Computed values

| crystal | space group | case | lab value | theory | remark | result |
|---|---|---|---|---|---|---|
| FePd | Pm-3m, no. 221 | - | FePd (CuAuI type, P4/mmm): ordered moment 2.85 μB (for Fe) | SCAN | not the ground state | D(E) averaged from about 0.2 eV below to about 0.2 eV above E_F 1.014 states/eV per atom; ⟨v_F⟩ 3.695 10⁵ m/s; spin polarisation in the vicinity of the Fermi level -71.75 %; largest atomic spin magnetic moment 3.238 Bohr magnetons |
| Sc4Sb2O | I4/mmm, no. 139 | - | - | PBE | - | D(E) averaged from about 0.2 eV below to about 0.2 eV above E_F 0.680 states/eV per atom |
| PrNi2Si2 | I4/mmm, no. 139 | - | - | PBE | doubtful | D(E) averaged from about 0.2 eV below to about 0.2 eV above E_F 1.383 states/eV per atom; spin polarisation in the vicinity of the Fermi level 47.60 % |
| Na2PbNP | P4/mmm, no. 123 | - | - | RPBE+D3 | - | D(E) averaged from about 0.2 eV below to about 0.2 eV above E_F 1.043 states/eV per atom |
| Au5PdSn2 | Pmm2 | - | - | PBE | - | D(E) averaged from about 0.2 eV below to about 0.2 eV above E_F 0.303 states/eV per atom |
| SnGe | Pmma, no. 51 | under uniaxial strain of -0.8% in the [100] direction | - | PBEsol | doubtful | D(E) averaged from about 0.2 eV below to about 0.2 eV above E_F 0.098 states/eV per atom |
| PtAl | R-3m, no. 166 | - | - | revPBE | - | D(E) averaged from about 0.2 eV below to about 0.2 eV above E_F 0.267 states/eV per atom; ⟨v_F⟩ 9.787 10⁵ m/s |
| SnGeSi | Imm2, no. 44 | under uniaxial strain of +1% in the [100] direction | - | PBEsol | doubtful | D(E) averaged from about 0.2 eV below to about 0.2 eV above E_F 0.063 states/eV per atom |
| Ga4NPSb2 | R3m, no. 160 | under 1 GPa pressure | - | r2SCAN | - | D(E) averaged from about 0.2 eV below to about 0.2 eV above E_F 0.117 states/eV per atom |
| β′-AgZn | Pm-3m, no. 221 | - | C11 101.9 GPa (ultrasonic pulse-echo data of Matsuo 1980) | r2SCAN | - | D(E) averaged from about 0.2 eV below to about 0.2 eV above E_F 0.236 states/eV per atom; ⟨v_F⟩ 15.21 10⁵ m/s; Voigt–Reuss–Hill shear modulus 26.66 GPa; Young's modulus E in the Hill approximation 73.92 GPa; single-crystal elastic constant C11 116.8 GPa; single-crystal elastic constant C12 104.5 GPa |
| ZrMoS4 | P-6m2, no. 187 | - | - | PBEsol | doubtful | D(E) averaged from about 0.2 eV below to about 0.2 eV above E_F 0.168 states/eV per atom |
| TaO2 | I41/amd, no. 141 | - | - | PBEsol | - | D(E) averaged from about 0.2 eV below to about 0.2 eV above E_F 0.224 states/eV per atom |
| FeCoB2 | Amm2, no. 38 | - | - | r2SCAN | - | D(E) averaged from about 0.2 eV below to about 0.2 eV above E_F 0.545 states/eV per atom; ⟨v_F⟩ 2.213 10⁵ m/s; spin polarisation in the vicinity of the Fermi level -29.74 %; largest atomic spin magnetic moment 1.518 Bohr magnetons |
| Ag5NiSn2 | Pm | +1% biaxial strain in the (100) plane | - | PBEsol | - | D(E) averaged from about 0.2 eV below to about 0.2 eV above E_F 0.383 states/eV per atom; E_strain 1.309 meV atom⁻¹; half-trace of the in-plane stress tensor (compression negative) 1.159 GPa |
| RuCo | P-3m1, no. 164 | - | - | PBE | - | D(E) averaged from about 0.2 eV below to about 0.2 eV above E_F 1.054 states/eV per atom; ⟨v_F⟩ 3.713 10⁵ m/s; spin polarisation in the vicinity of the Fermi level -11.84 %; largest atomic spin magnetic moment 1.477 Bohr magnetons; directionally averaged bare plasma frequency 6.336 eV; Drude plasma frequency for light polarized in the basal plane 6.227 eV |
| Mn3Fe3Sn2 | P-6m2, no. 187 | - | - | PBE | - | D(E) averaged from about 0.2 eV below to about 0.2 eV above E_F 0.802 states/eV per atom; spin polarisation in the vicinity of the Fermi level 17.53 %; largest atomic spin magnetic moment 1.952 Bohr magnetons |
| Zr2PbO3 | P-6m2 | at 9 GPa | - | LDA | - | D(E) averaged from about 0.2 eV below to about 0.2 eV above E_F 0.450 states/eV per atom |
| CaRuO2S | P4/mmm, no. 123 | - | - | PBEsol | - | D(E) averaged from about 0.2 eV below to about 0.2 eV above E_F 0.528 states/eV per atom; spin polarisation in the vicinity of the Fermi level 14.79 % |
| Pt3PdGeSi3 | Pm, no. 6 | under uniaxial strain of -1% in the [010] direction | - | r2SCAN | - | D(E) averaged from about 0.2 eV below to about 0.2 eV above E_F 0.238 states/eV per atom; E_strain 0.688 meV atom⁻¹; stress along the uniaxial loading direction (positive for tension) -1.446 GPa |
| Ni6InAs | P4/mmm | +1.2% biaxial strain in the (100) plane | - | WC | doubtful | D(E) averaged from about 0.2 eV below to about 0.2 eV above E_F 0.594 states/eV per atom |
| half-Heusler IrMnSb | - | under uniaxial strain of +2.4% in the [001] direction | - | PBEsol | - | D(E) averaged from about 0.2 eV below to about 0.2 eV above E_F 0.445 states/eV per atom; ⟨v_F⟩ 4.189 10⁵ m/s; spin polarisation in the vicinity of the Fermi level 61.94 %; largest atomic spin magnetic moment 3.216 Bohr magnetons; E_strain 3.513 meV atom⁻¹; stress along the uniaxial loading direction (positive for tension) 2.507 GPa |
| MoSiC2 | P3m1, no. 156 | under uniaxial strain of +3% in the [0001] direction | - | r2SCAN | - | D(E) averaged from about 0.2 eV below to about 0.2 eV above E_F 0.274 states/eV per atom; ⟨v_F⟩ 3.901 10⁵ m/s; E_strain 12.96 meV atom⁻¹; stress along the uniaxial loading direction (positive for tension) 11.59 GPa |
| Sc3TiN4 | Pm-3m | +1.5% biaxial strain in the (110) plane | - | r2SCAN | - | D(E) averaged from about 0.2 eV below to about 0.2 eV above E_F 0.168 states/eV per atom |
| Ti2SSe3 | P3m1 | on the lattice of Mo2SSe3 | - | PBEsol | - | D(E) averaged from about 0.2 eV below to about 0.2 eV above E_F 0.403 states/eV per atom |